How well do first-principles methods describe MnCoGa2 (Fm-3m)?

Volume
- expt.: 12.47 Å³/atom (diffraction)
- calculated, LDA: 11.48 Å³/atom
- calculated, MACE-MPA-0 (machine-learned potential): 12.88 Å³/atom

Net moment
- expt.: 0.335 μB (saturation moment per atom, 5 K, magnetometry)
- calculated, PBE: 0.924 μB/atom
- calculated, LDA: 0.328 μB/atom
- calculated, rSCAN: 1.039 μB/atom
- calculated, PBEsol: 0.372 μB/atom

Lattice constant a
- expt.: 5.832 Å (synchrotron powder XRD)
- expt.: 5.828 Å (polycrystal, 295 K, synchrotron powder X-ray diffraction)
- calculated, LDA: 5.684 Å